V₅Sb₄ (space group I4/m, #87)
functional: DFT (r2SCAN)
shear modulus: 39 GPa
Young's modulus of elasticity: 98 GPa

Y₄InN₃ (space group P6₃/mmc, #194)
functional: DFT (r2SCAN)
shear modulus: 79 GPa
Young's modulus of elasticity: 194 GPa

MnV₂O₅ (space group Cmcm, #63)
functional: r²SCAN+U
shear modulus: 30 GPa
Young's modulus of elasticity: 83 GPa

CuAuSn (space group I4/mmm, #139)
functional: r²SCAN+rVV10
shear modulus: 36.6 GPa
Young's modulus of elasticity: 99 GPa

Sr₂FeN₂ (space group C2/m, #12)
functional: DFT (r2SCAN)
shear modulus: 31 GPa
Young's modulus of elasticity: 80 GPa

Cd7ZnTe8 (space group F-43m)
functional: r²SCAN+rVV10
shear modulus: 15 GPa
Young's modulus of elasticity: 39 GPa

Co₂AlGe (space group Fm3̄m, #225)
functional: DFT (r2SCAN)
shear modulus: 97 GPa
Young's modulus of elasticity: 249 GPa

Ti2AlN (space group P63/mmc)
functional: DFT (r2SCAN)
shear modulus: 130 GPa
Young's modulus of elasticity: 310 GPa
experimental value: shear modulus = 112 GPa (ultrasonic pulse echo), Young's modulus = 277 GPa (211 MAX phase)

Cs₂RbAu₃As₂ (space group R3̄m, #166)
functional: r²SCAN+rVV10
shear modulus: 6 GPa
Young's modulus of elasticity: 17 GPa

Gd₂Co₂Cu (space group Immm, #71)
functional: DFT (r2SCAN)
shear modulus: 26 GPa
Young's modulus of elasticity: 71 GPa

Gd₃CuO₆ (space group P1̄, #2)
functional: r²SCAN+U+rVV10
shear modulus: 59 GPa
Young's modulus of elasticity: 154 GPa

YThCo₄B₄ (space group P4/mmm, #123)
functional: DFT (r2SCAN)
shear modulus: 114 GPa
Young's modulus of elasticity: 278 GPa

ZnCoF₆ (space group R3̄, #148)
functional: r²SCAN+U
shear modulus: 35 GPa
Young's modulus of elasticity: 82 GPa

KSbTeO₆ (space group P3̄1c, #163)
functional: DFT (r2SCAN)
shear modulus: 30 GPa
Young's modulus of elasticity: 76 GPa

bixbyite In2O3 (space group Ia-3)
functional: DFT (r2SCAN)
shear modulus: 64 GPa
Young's modulus of elasticity: 172 GPa
experimental value: In2O3 (phase not stated): Young's modulus = 160.03 GPa (film, 298 K, crystallised by plasma bombardment at -800 V bias, on glass, 30 nm indentation depth, nanoindentation)

FeCo₅Ga₆ (space group Immm, #71)
functional: DFT (r2SCAN)
shear modulus: 89 GPa
Young's modulus of elasticity: 226 GPa

La₂MgNiO₆ (space group R3̄, #148)
functional: r²SCAN+U
shear modulus: 76 GPa
Young's modulus of elasticity: 199 GPa

Mn24Fe5 (space group Fmm2)
functional: DFT (r2SCAN)
shear modulus: 45 GPa
Young's modulus of elasticity: 111 GPa

CuMn₂F₉ (space group P3̄m1, #164)
functional: r²SCAN+U
shear modulus: 47 GPa
Young's modulus of elasticity: 124 GPa

HfV₂Ga₄ (space group I4/mmm, #139)
functional: DFT (r2SCAN)
shear modulus: 94 GPa
Young's modulus of elasticity: 228 GPa

Mn₅Ti(PO₄)₆ (space group P1, #1)
functional: r²SCAN+U
shear modulus: 55 GPa
Young's modulus of elasticity: 144 GPa

Cu2Al2Te3S (space group C2)
functional: r²SCAN+rVV10
shear modulus: 29 GPa
Young's modulus of elasticity: 77 GPa

arsenopyrite-type RuSbTe (space group P2₁/c, #14)
functional: DFT (r2SCAN)
shear modulus: 81 GPa
Young's modulus of elasticity: 197 GPa

Mg4VO5 (space group I4/m)
functional: r²SCAN+U
shear modulus: 129 GPa
Young's modulus of elasticity: 309 GPa